Calculated properties

## MgCd4ZnTe6 (#156)
PET-MAD-S 1.6 (machine-learned potential) results
formation energy: -0.7 eV/atom

## Hg4CdSSe4 (Imm2)
PBEsol results
lowest zone-centre optic mode frequency (negative when imaginary): 19.02 cm^-1

## ordered Cs0.5Rb0.5InBr3 (#8)
PET-OMat-S+D3(BJ) (machine-learned potential) results
Voigt–Reuss–Hill shear modulus: 3.30 GPa
VRH-averaged elastic modulus E: 8.68 GPa
maximum zone-centre phonon frequency ω_max of the modelled cell: 222.9 cm^-1
mixing energy relative to CsInBr3 and RbInBr3 in the Imm2 structure: 0.804 meV/atom
ν_H: 0.317
longitudinal wave speed c_L in a polycrystal: 1.827 km/s

## ordered TiPtSn0.5Si0.5 (#115)
RPA@r2SCAN results
mixing energy relative to TiPtSn and TiPtSi in the F-43m structure: 23.06 meV/atom

## Cd4SSe2Te (Cm)
HSE06 results
mean bond length at the Cd site for 4-fold coordination: 2.680 Å

## Cs3Au3P2 (#166)
MACE-MPA-0 (machine-learned potential) results
remark: without LO-TO splitting
highest phonon wavenumber at q = 0 (without LO–TO splitting): 300 cm^-1

## zinc-blende gallium antimonide, -1.5% biaxial strain in the (110) plane
PET-OMat-S+D3(BJ) (machine-learned potential) results
mean phonon thermal conductivity κ_ph at a temperature of 300 K: 25.62 W/m-K
directionally averaged lattice thermal conductivity at 300 K without isotope scattering: 26.35 W/m-K
observed: unstrained GaSb (cubic, F-43m): thermal conductivity 0.33 W/(cm K) (300 K)

## Cs3SO4H (P-43m)
PBEsol results
formation energy: -1.5 eV/atom

## In2BAlSb2P2 (#1)
HSE06 results
remark: doubtful: it includes the strain energy of another functional's geometry
formation energy: -0.2 eV/atom

## L12 Ni3Mn (Pm-3m)
PBEsol+DMFT results
computed energy gap: 0.0 eV
observed: band gap 0 eV (ordered fcc, metallic, no gap)

## BaGe2O3 (Imma)
HLE16 results
m_h* (harmonic average over directions): 0.789 mₑ

## LaZnSi (#187)
r2SCAN results
in-plane ρλ product: 17.28 10⁻¹⁶ Ω m²
ρλ along the c-axis: 21.44 10⁻¹⁶ Ω m²

## BaO4I2 (#68)
SOGGA results
remark: doubtful
m_e*: 1.25 mₑ

## Ga6P5Sb (#156)
PBEsol results
lowest zone-centre optic mode frequency (negative when imaginary): 35.62 cm^-1
mean phonon thermal conductivity κ_ph at a temperature of 300 K: 22.48 W/m-K
basal-plane (⊥ c) lattice thermal conductivity at T = 300 K: 29.01 W/m-K
directionally averaged lattice thermal conductivity at 300 K without isotope scattering: 23.44 W/m-K

## Na2ThAs2 (P-3m1), -1.2% biaxial strain in the (11-20) plane
PBEsol results
remark: without LO-TO splitting
highest phonon wavenumber at q = 0 (without LO–TO splitting): 202 cm^-1

## InGaN2 (R3m)
HSE06 results
computed energy gap: 1.2 eV
observed: In0.5Ga0.5N (alloy, wurtzite, P63mc): band gap 1.75 eV (film, 295 K, optical absorption)

## NbSi4C5 (#156)
PET-OMat-S (machine-learned potential) results
lowest zone-centre optic mode frequency (negative when imaginary): 85.99 cm^-1

## Y2ScPt6Pd3 (C2/m), +1.5% biaxial strain in the (010) plane
LDA (VWN) results
density of states N(E) averaged over approximately E_F ± 0.4 eV: 0.707 states/eV per atom

## Ga4B3Sb7 (#160)
PET-OMAD-S (machine-learned potential) results
mean atomic volume: 24 Å3/atom

## ordered AlSb0.5As0.5 (#123)
WC results
density of states N(E) averaged over approximately E_F ± 0.2 eV: 0.523 states/eV per atom
average Fermi velocity: 6.342 10⁵ m/s

## SrAsH (#160), on the lattice of SrPH
WC results
computed energy gap: 0.3 eV

## tetragonal lead titanate, +3% biaxial strain in the (110) plane
r2SCAN results
mean atomic volume: 14 Å3/atom
observed: unstrained PbTiO3 (P4mm): volume 12.68 Å³/atom (298 K, diffraction)

## TaW2Mo (#6)
EAM (force field) results
compression modulus: 264 GPa

## Sc2InGaN4 (P3m1), +1.6% uniaxial strain along [0001]
r2SCAN results
average lateral strain: -0.521 %

## CsGaSe2 (#5)
r2SCAN results
remark: doubtful
m_h* (harmonic average over directions): 1.649 mₑ

## Sr2AuZn (#38)
r2SCAN results
mean atomic volume: 30 Å3/atom

## In6P4SbAs (#8)
r2SCAN results
lattice parameter a: 22.21 Å
b: 4.276 Å
length of lattice vector c: 7.410 Å
ρ: 5.050 g/cm³
average nearest-neighbor distance ⟨d_NN⟩: 2.585 Å
β angle of the conventional unit cell: 109.4 degrees

## HfPt2Au (P4/mmm)
MACE-MPA-0 (machine-learned potential) results
Voigt–Reuss–Hill shear modulus: 72.08 GPa
VRH-averaged elastic modulus E: 194.9 GPa
C11: 294.5 GPa
C12: 180.8 GPa
C13: 177.5 GPa
C33: 316.9 GPa

## MgTiAu4 (#65)
rMS-RPBEl results
density of states N(E) averaged over approximately E_F ± 0.2 eV: 0.346 states/eV per atom

## Co4AlSi3 (#229)
PBEsol results
computed energy gap: 0.0 eV

## CoSn2 (I4/mcm)
r2SCAN results
lattice parameter a: 6.311 Å
length of lattice vector c: 5.427 Å
ρ: 9.107 g/cm³
average nearest-neighbor distance ⟨d_NN⟩: 2.714 Å
mean bond length at the Sn site for 15-fold coordination: 3.138 Å
observed: a = 6.361, c = 5.45 Å (tetragonal)

## beryllium acetylide (BeC2) (#136)
vdW-DF3-opt1 results
lowest zone-centre optic mode frequency (negative when imaginary): -417.9 cm^-1